Simulation summary

| formula | symmetry | case | method | remark | result | lab value |
|---|---|---|---|---|---|---|
| Ta<sub>2</sub>Ni | P4/nmm | - | HISS+SOC | - | average volume per atom 15.6 Å³/atom | Ta2Ni (I4/mcm): volume 15.69 Å³/atom (diffraction) |
| La<sub>3</sub>TeS<sub>2</sub> | P-3m1 | - | HSE06 hybrid DFT | - | bulk modulus B 75 GPa | - |
| NiCu<sub>3</sub>Ag | Cm | - | DFT-LDA | doubtful: it includes the strain energy of another functional's geometry | enthalpy of formation 0.10 eV atom⁻¹ | - |
| rutile-type IrO<sub>2</sub> | - | +2% uniaxial strain along [100], other dimensions held | r2SCAN meta-GGA | without LO-TO splitting | highest optical phonon frequency at Γ 721 cm⁻¹ | unstrained IrO2 (rutile, P42/mnm): highest zone-centre phonon 752 cm⁻¹ (Raman scattering) |
| BaScSiF | P4/nmm | +1.5% biaxial strain in the (100) plane | DFT (PBEsol) | without LO-TO splitting | highest optical phonon frequency at Γ 308 cm⁻¹ | - |
| CsRbTe | P4/nmm | +1.5% biaxial strain in the (001) plane | DD-RSH-CAM | - | computed minimum direct band gap 3.716 eV | - |
| Zr<sub>4</sub>InN<sub>2</sub>S | P-6m2 | - | DFT (PBEsol) | - | elastic constant C<sub>33</sub> 274.3 GPa; elastic constant C<sub>44</sub> 109.5 GPa; Poisson's ratio (Voigt–Reuss–Hill average) 0.270; longitudinal wave speed c<sub>L</sub> in a polycrystal 6.267 km s⁻¹; S-wave velocity of the polycrystalline material 3.516 km s⁻¹; Θ<sub>D</sub> (elastic) 464.2 K | - |
| Hf<sub>8</sub>Ir<sub>2</sub>AgAu | I4/mmm | - | BLYP | - | DOS within ~0.4 eV of E<sub>F</sub> 0.602 states/eV per atom | - |
| GaAl<sub>2</sub>As<sub>3</sub> | C222<sub>1</sub> | - | r2SCAN meta-GGA | - | wavenumber of the lowest-lying optical phonon at the Brillouin zone centre (negative if imaginary) 82.25 cm⁻¹; isotropic average of the lattice thermal conductivity tensor at 300 K 38.40 W/(m·K); average lattice thermal conductivity of the isotopically pure crystal at 300 K 38.93 W/(m·K) | - |
| Be<sub>3</sub>CdZn<sub>2</sub>Te<sub>6</sub> | P3m1 | - | DFT (PBEsol) | - | elastic constant C<sub>13</sub> 27.63 GPa; elastic constant C<sub>33</sub> 118.5 GPa; elastic constant C<sub>44</sub> 20.91 GPa; Poisson's ratio (Voigt–Reuss–Hill average) 0.283; longitudinal wave speed c<sub>L</sub> in a polycrystal 3.957 km s⁻¹; S-wave velocity of the polycrystalline material 2.175 km s⁻¹ | - |
| L12 Fe<sub>3</sub>Ga | - | -1% biaxial strain in the (001) plane | DFT (PBEsol) | - | DOS within ~0.2 eV of E<sub>F</sub> 0.564 states/eV per atom; Fermi velocity averaged over the Fermi surface 2.630 10⁵ m/s; electron spin polarization in an energy window around E<sub>F</sub> -1.02 %; largest local spin magnetic moment μ<sub>spin</sub> 2.342 μB; strain energy per atom 1.032 meV atom⁻¹; mean in-plane stress (negative in compression) -1.417 GPa | unstrained Fe3Ga (Fm-3m): ordered moment 1.7 μB (for Fe) |
| MgAl<sub>2</sub>Se<sub>4</sub> | P-42m | - | r2SCAN meta-GGA | - | computed minimum direct band gap 2.819 eV | - |
| NbW | P4/nmm | - | PET-OMAD-S (machine-learned potential) | - | average volume per atom 16.6 Å³/atom | - |
| Rh2PtIn | I4/mmm | - | DFT (PBEsol) | doubtful | Drude ħω_p (c-axis component) 3.461 eV | - |
| Ag<sub>2</sub>ZnSiO<sub>4</sub> | Pc | +1.5% biaxial strain in the (001) plane | HSE06 hybrid DFT | - | a-axis lattice constant 5.548 Å; unit-cell edge length b 5.622 Å; c 8.755 Å; calculated density 5.802 g/cm3; nearest-neighbor distance averaged over all atoms 1.856 Å; shortest O–neighbor distance in the first coordination shell 1.634 Å | Ag2ZnSiO4 (Pc): a = 5.42 Å (powder X-ray diffraction, on the paper's own axes) |
| Mo<sub>2</sub>RhPt | P4/mmm | - | vdW-DF2 | - | average volume per atom 16.3 Å³/atom | - |
| Ba<sub>2</sub>AuCuP<sub>2</sub> | P-6m2 | - | r2SCAN meta-GGA | - | enthalpy of formation -0.95 eV atom⁻¹ | - |
| SnTiSiGeO7 | P1 | - | HSE06 hybrid DFT | - | enthalpy of formation -2.27 eV atom⁻¹ | - |
| MgLu<sub>2</sub>IrO<sub>6</sub> | R-3 | - | PBEsol+SOC | - | DOS within ~0.2 eV of E<sub>F</sub> 0.402 states/eV per atom; largest local spin magnetic moment μ<sub>spin</sub> 0.261 μB; magnitude of the largest atomic orbital magnetic moment 0.302 μB | - |
| Sc<sub>3</sub>GaO | Pm-3m | - | HSE06 hybrid DFT | - | DOS within ~0.2 eV of E<sub>F</sub> 0.442 states/eV per atom | - |
| SrZnIn<sub>2</sub>Sn | I4mm | - | DFT (PBEsol) | without LO-TO splitting | highest optical phonon frequency at Γ 198 cm⁻¹ | - |
| CoNiZn<sub>2</sub> | I4/mmm | - | DFT-LDA | - | DOS within ~0.4 eV of E<sub>F</sub> 0.921 states/eV per atom | - |
| V<sub>4</sub>RhAu<sub>3</sub> | I4/mmm | on the lattice of Ta4RhAu3 | DFT (PBEsol) | - | DOS within ~0.2 eV of E<sub>F</sub> 1.126 states/eV per atom; largest local spin magnetic moment μ<sub>spin</sub> 0.000 μB | - |
| ZrPdGeSi | Pmn21 | - | DFT (PBEsol) | - | bulk modulus B 134 GPa | - |
| Y<sub>3</sub>AuCu<sub>2</sub> | P4/mmm | - | r2SCAN+D3(BJ)+SOC | - | enthalpy of formation -0.47 eV atom⁻¹ | - |
| Ta<sub>3</sub>Mo<sub>2</sub>Co | P4/mmm | - | r2SCAN meta-GGA | without LO-TO splitting | highest optical phonon frequency at Γ 247 cm⁻¹ | - |
| InBi | F-43m | - | r2SCAN meta-GGA | - | maximum zone-centre phonon frequency ω<sub>max</sub> of the modelled cell 141.6 cm⁻¹ | - |
| LaTi2InC | P4/mmm | on the lattice of LaTi2AlC | DFT (PBEsol) | - | DOS within ~0.2 eV of E<sub>F</sub> 0.882 states/eV per atom; electron spin polarization in an energy window around E<sub>F</sub> 11.10 %; largest local spin magnetic moment μ<sub>spin</sub> 0.157 μB | - |
| CdCN<sub>2</sub> | R-3m | - | PET-OMAD-S (machine-learned potential) | - | Θ<sub>D</sub> (elastic) 301.0 K | - |
| Hf<sub>3</sub>S<sub>5</sub>Se | Cm | - | rev-vdW-DF2 | - | computed band gap 0.91 eV | Hf3S5Se (alloy, P-3m1): band gap 1.73 eV (300 K, optical absorption edge) |
| Y2Cl3I3 | P-6 | - | DFT (PBEsol) | without LO-TO splitting | highest optical phonon frequency at Γ 245 cm⁻¹ | - |
| Ni<sub>3</sub>Si | P6<sub>3</sub>/mmc | - | r2SCAN meta-GGA | - | average volume per atom 10.4 Å³/atom | - |